| Crystal | Space group | System | Theory | Remark | Result | experimental value |
|---|---|---|---|---|---|---|
| CrTa4ZrB6 | P2/m | - | MACE-MPA-0 (machine-learned potential) | - | lowest q = 0 optical phonon frequency ν_opt (minus sign if imaginary) 125.6 cm⁻¹ | - |
| Pd3Ni4 | Imm2 | spins ferromagnetic | HISS | - | magnetic moment 0.70 μB/atom | - |
| Ti2Sn | P6_3/mmc | -1.5% uniaxial strain along [11-20] | r²SCAN | - | a-axis length 4.737 angstrom; c 5.630 angstrom; D_calc 6.582 g cm⁻³; average nearest-neighbor distance ⟨dNN⟩ 2.749 angstrom; shortest Sn nearest-neighbour distance 2.716 angstrom; first-shell Sn bond distance (max.) 3.091 angstrom | unstrained Ti2Sn (hP6, P63/mmc): a = 4.65 Å |
| Cs2NaAlI6 | P-3m1 | - | PET-OMat-S (machine-learned potential) | without LO-TO splitting | ω_max(Γ) 244 cm⁻¹ | - |
| Mn2FePtNi2 | P4mm | - | GGA-PBEsol | - | a-axis length 2.718 angstrom; c 10.02 angstrom; D_calc 10.73 g cm⁻³; average nearest-neighbor distance ⟨dNN⟩ 2.512 angstrom | - |
| Ga2In4P5As | P3m1 | - | r²SCAN | - | calculated energy band gap 0.52 eV | - |
| YSiO | R-3m | - | mBJ | - | calculated minimum vertical band gap 1.627 eV | - |
| YCo2In | P6_3/mmc | - | r²SCAN | - | mean atomic volume 18.0 Å3/atom | - |
| CrRh12Zn3 | P4/mmm | - | PET-OMat-S (machine-learned potential) | - | Hill shear modulus 88.47 GPa; E_VRH 231.6 GPa; C11 274.3 GPa; C12 163.4 GPa; C13 167.8 GPa; C33 272.1 GPa | - |
| Ba2Cu2Cd2S5 | C2/m | - | r2SCAN+D3(BJ)-ATM | - | electron effective mass 0.28 m₀ | - |
| Y5Se4S | I4/mmm | - | GGA-PBEsol | - | electronic density of states near the Fermi level (within about 0.2 eV) 0.470 states/eV per atom | - |
| VCo3 | P6_3/mmc | - | r2SCAN+rVV10 | - | mean atomic volume 10.4 Å3/atom | VCo3 (P6/mmm): volume = 11.21 Å³/atom (diffraction) |